Simulation summary

MACE-MPA-0+D3(BJ) (machine-learned potential) run on ordered Ga0.875Al0.125Te0.375Se0.625 in #156 finished: elastic stiffness c44 = 13.30 GPa, Poisson's ratio from the Hill-averaged bulk and shear moduli = 0.265
PET-OMAD-S (machine-learned potential) run on Li2InBS4 in #82 finished: elastic stiffness c44 = 32.87 GPa, Poisson's ratio from the Hill-averaged bulk and shear moduli = 0.342, vL (polycrystal) = 4.965 km/s, polycrystalline transverse sound velocity = 2.436 km/s, θD from elastic constants = 308.1 K
GGA-PBEsol run on NaBaVF6 in #149 finished: elastic stiffness c44 = 31.78 GPa, maximum atom-resolved spin moment = 1.797 μB, Poisson's ratio from the Hill-averaged bulk and shear moduli = 0.340, vL (polycrystal) = 4.545 km/s, polycrystalline transverse sound velocity = 2.239 km/s, θD from elastic constants = 294.7 K
MACE-MPA-0+D3(BJ) (machine-learned potential) run on CsMg4SbP2 in #123 finished: elastic stiffness c44 = 15.64 GPa, Poisson's ratio from the Hill-averaged bulk and shear moduli = 0.219, vL (polycrystal) = 4.149 km/s, polycrystalline transverse sound velocity = 2.490 km/s, θD from elastic constants = 274.4 K
Stillinger-Weber (force field) run on Cd2Zn5Se7 in #160 finished: elastic stiffness c44 = 24.19 GPa, Poisson's ratio from the Hill-averaged bulk and shear moduli = 0.296, vL (polycrystal) = 4.325 km/s, polycrystalline transverse sound velocity = 2.330 km/s, θD from elastic constants = 268.1 K
MACE-MPA-0 (machine-learned potential) run on MnAl2PbO6 in R3 (remark: not the ground state) finished: elastic stiffness c44 = 42.69 GPa, Poisson's ratio from the Hill-averaged bulk and shear moduli = 0.345, vL (polycrystal) = 6.031 km/s, polycrystalline transverse sound velocity = 2.932 km/s, θD from elastic constants = 444.9 K
SevenNet-0 (machine-learned potential) run on Sr3In2O5Se in #123 finished: elastic stiffness c44 = 6.95 GPa, Poisson's ratio from the Hill-averaged bulk and shear moduli = 0.401, vL (polycrystal) = 4.087 km/s, polycrystalline transverse sound velocity = 1.664 km/s, θD from elastic constants = 213.6 K
PET-MAD-S 1.6 (machine-learned potential) run on In4AgAl3 in P4/mmm finished: elastic stiffness c44 = 10.16 GPa, Poisson's ratio from the Hill-averaged bulk and shear moduli = 0.435, vL (polycrystal) = 3.190 km/s, polycrystalline transverse sound velocity = 1.079 km/s, θD from elastic constants = 133.4 K
SevenNet-0+D3(BJ) (machine-learned potential) run on C6H18B3Cl6N3Ge3 in #161, on the lattice of C6H18B3Cl6N3Si3 finished: elastic stiffness c44 = 6.27 GPa, Poisson's ratio from the Hill-averaged bulk and shear moduli = 0.300
GGA-PBEsol run on ZrIrSb in #189 finished: elastic stiffness c44 = 68.97 GPa, Poisson's ratio from the Hill-averaged bulk and shear moduli = 0.364, vL (polycrystal) = 4.507 km/s, polycrystalline transverse sound velocity = 2.082 km/s, θD from elastic constants = 260.7 K; vs measured: ZrIrSb (F-43m): longitudinal speed of sound = 4.479 km/s (polycrystal, 97% dense, 295 K, ultrasonic measurement), transverse speed of sound = 2.486 km/s (polycrystal, 97% dense, 295 K, ultrasonic measurement), Debye temperature = 297 K (polycrystal, 97% dense, from elastic constants, from ultrasonic sound speeds)
PET-OMAD-S (machine-learned potential) run on Ca2Pd3AgGa4 in #115 finished: elastic stiffness c44 = 27.38 GPa, Poisson's ratio from the Hill-averaged bulk and shear moduli = 0.402, vL (polycrystal) = 3.982 km/s, polycrystalline transverse sound velocity = 1.616 km/s, θD from elastic constants = 204.9 K
PET-OMAD-S (machine-learned potential) run on Sc4Ir2Tl in #166 finished: elastic stiffness c44 = 50.05 GPa, Poisson's ratio from the Hill-averaged bulk and shear moduli = 0.352, vL (polycrystal) = 4.159 km/s, polycrystalline transverse sound velocity = 1.985 km/s, θD from elastic constants = 246.4 K
MACE-MPA-0 (machine-learned potential) run on CaLaRh4Ge4 in #123 finished: elastic stiffness c44 = 45.22 GPa, Poisson's ratio from the Hill-averaged bulk and shear moduli = 0.282, vL (polycrystal) = 4.379 km/s, polycrystalline transverse sound velocity = 2.412 km/s, θD from elastic constants = 301.2 K
DFT-LDA run on SnNBr in #166 (remark: doubtful: the cell is unstable against strain in DFT) finished: elastic stiffness c44 = 10.02 GPa, Poisson's ratio from the Hill-averaged bulk and shear moduli = 0.409
PET-MAD-S 1.6 (machine-learned potential) run on B4NP2As in P3m1 finished: elastic stiffness c44 = 123.7 GPa, Poisson's ratio from the Hill-averaged bulk and shear moduli = 0.232, Vickers hardness HV from an empirical formula = 16.78 GPa, vL (polycrystal) = 9.237 km/s, polycrystalline transverse sound velocity = 5.458 km/s, θD from elastic constants = 814.4 K
PET-OMat-S (machine-learned potential) run on Fe4Al3 in #139 finished: elastic stiffness c44 = 112.2 GPa, Poisson's ratio from the Hill-averaged bulk and shear moduli = 0.273, vL (polycrystal) = 5.936 km/s, polycrystalline transverse sound velocity = 3.316 km/s, θD from elastic constants = 473.3 K
PET-OMat-S (machine-learned potential) run on SrVMnP2 in #119 finished: elastic stiffness c44 = 41.46 GPa, Poisson's ratio from the Hill-averaged bulk and shear moduli = 0.218, vL (polycrystal) = 4.824 km/s, polycrystalline transverse sound velocity = 2.896 km/s, θD from elastic constants = 361.6 K
MACE-MPA-0 (machine-learned potential) run on Li2Ta2SeO3 in P3m1 finished: elastic stiffness c44 = 33.67 GPa, Poisson's ratio from the Hill-averaged bulk and shear moduli = 0.305, vL (polycrystal) = 4.802 km/s, polycrystalline transverse sound velocity = 2.545 km/s, θD from elastic constants = 372.4 K
PET-OMat-S (machine-learned potential) run on ordered Zn0.5Hg0.5SiP2 in #82 finished: elastic stiffness c44 = 61.17 GPa, Poisson's ratio from the Hill-averaged bulk and shear moduli = 0.253, vL (polycrystal) = 5.569 km/s, polycrystalline transverse sound velocity = 3.201 km/s, θD from elastic constants = 386.9 K
MACE-MPA-0 (machine-learned potential) run on AgGaGeSe4 in #82 finished: elastic stiffness c44 = 22.68 GPa, Poisson's ratio from the Hill-averaged bulk and shear moduli = 0.282, vL (polycrystal) = 3.155 km/s, polycrystalline transverse sound velocity = 1.738 km/s, θD from elastic constants = 194.0 K
MEAM (force field) run on Mn5Fe2Co3 in P4/mmm finished: elastic stiffness c44 = 95.46 GPa, Poisson's ratio from the Hill-averaged bulk and shear moduli = 0.368, vL (polycrystal) = 5.382 km/s, polycrystalline transverse sound velocity = 2.459 km/s, θD from elastic constants = 364.4 K
MACE-MPA-0 (machine-learned potential) run on KSrSb in P63/mmc finished: elastic stiffness c44 = 19.39 GPa, Poisson's ratio from the Hill-averaged bulk and shear moduli = 0.244, vL (polycrystal) = 3.290 km/s, polycrystalline transverse sound velocity = 1.914 km/s, θD from elastic constants = 193.1 K
SevenNet-0 (machine-learned potential) run on Zn2PbSe4 in #121, on the lattice of Zn2SnSe4 finished: elastic stiffness c44 = 10.63 GPa, Poisson's ratio from the Hill-averaged bulk and shear moduli = 0.373, vL (polycrystal) = 2.808 km/s, polycrystalline transverse sound velocity = 1.263 km/s, θD from elastic constants = 141.9 K
Stillinger-Weber (force field) run on Cd3Hg2ZnS6 in #156 finished: elastic stiffness c44 = 30.07 GPa, Poisson's ratio from the Hill-averaged bulk and shear moduli = 0.290, vL (polycrystal) = 4.491 km/s, polycrystalline transverse sound velocity = 2.444 km/s, θD from elastic constants = 281.4 K